Calculated properties

## Cd₂CaSi₂ [#139]
r²SCAN results
formation energy per atom: -0.18 eV atom⁻¹

## Co₂BaO₄ [#82]
r2SCAN+U results
formation energy per atom: -1.68 eV atom⁻¹

## Na2Mn(SO4)F2 [C2/m]
r²SCAN results
formation energy per atom: -2.22 eV atom⁻¹

## TaMn₄S₈ [#8]
r²SCAN results
formation energy per atom: -0.93 eV atom⁻¹

## ReNiSr₂O₆ [#87]
r²SCAN results
formation energy per atom: -2.33 eV atom⁻¹

## PF₃·H₂O [#4]
r2SCAN+rVV10 results
formation energy per atom: -1.88 eV atom⁻¹

## Sr2Cu(PO4)2 [C2/m]
r²SCAN results
formation energy per atom: -2.69 eV atom⁻¹

## antimony sesquioxide [#12]
r2SCAN+rVV10 results
formation energy per atom: -1.41 eV atom⁻¹
experiment: Sb2O3 (phase not stated): formation enthalpy = -698.73 kJ/mol, or -1.4484 eV/atom (298 K)

## LaHgAlTe4 [I222]
r²SCAN results
formation energy per atom: -0.87 eV atom⁻¹

## Rh₄MgAs₂ [#136]
r²SCAN results
formation energy per atom: -0.44 eV atom⁻¹

## RhZr₄Si₄ [#12]
r²SCAN results
formation energy per atom: -1.04 eV atom⁻¹

## AuZnNaS₂ [#49]
r2SCAN+rVV10 results
formation energy per atom: -0.75 eV atom⁻¹

## strontium chlorate [#43]
r²SCAN results
formation energy per atom: -0.85 eV atom⁻¹
experiment: formation enthalpy = -0.882 eV/atom (single crystal, 298 K)

## Sr3CoPtO5 [C2/c]
r2SCAN+U results
formation energy per atom: -2.27 eV atom⁻¹

## SnRu₂Th [#225]
r²SCAN results
formation energy per atom: -0.40 eV atom⁻¹

## ZrBH [#63]
GGA-PBE results
formation energy per atom: -0.75 eV atom⁻¹

## Au3In [R-3m]
r²SCAN results
formation energy per atom: -0.13 eV atom⁻¹

## poitevinite (CuSO₄·H₂O)
GGA-PBE results
formation energy per atom: -1.04 eV atom⁻¹
experiment: formation enthalpy = -1085.8 kJ/mol for CuSO4(H2O)

## BeTiC [#109]
r²SCAN results
formation energy per atom: -0.67 eV atom⁻¹

## Ag₂SrAs₂ [#139]
r²SCAN results
formation energy per atom: -0.53 eV atom⁻¹

## PH₂F₃ [#1]
r2SCAN+D4 results
formation energy per atom: -1.72 eV atom⁻¹

## TiCa₂GeO₆ [#83]
HSE results
formation energy per atom: -2.78 eV atom⁻¹

## Fe₄BP [#124]
r²SCAN results
formation energy per atom: -0.13 eV atom⁻¹

## TlI₇ [#32]
r2SCAN+rVV10 results
formation energy per atom: -0.17 eV atom⁻¹

## UIr2Be2 [I4/mmm]
r²SCAN results
formation energy per atom: -0.62 eV atom⁻¹

## strontium diiodide [#87]
r2SCAN+rVV10 results
formation energy per atom: -1.89 eV atom⁻¹
experiment: SrI2 (Pbca): formation enthalpy = -562 kJ/mol (quoted from a thermochemical compilation)

## IrTi₆Ge [#200]
r²SCAN results
formation energy per atom: -0.53 eV atom⁻¹

## Co₃Fe₃Ta₂ [#115]
r²SCAN results
formation energy per atom: -0.13 eV atom⁻¹

## MoMnLa₂O₆ [#14]
r²SCAN results
formation energy per atom: -2.91 eV atom⁻¹

## Cr3GeN [P-421m]
r²SCAN results
formation energy per atom: -0.32 eV atom⁻¹

## Gd₂TeS₂ [#164]
r2SCAN+D3 results
formation energy per atom: -2.15 eV atom⁻¹

## Li2FeSnO4 [C2/c]
r2SCAN+U results
formation energy per atom: -1.93 eV atom⁻¹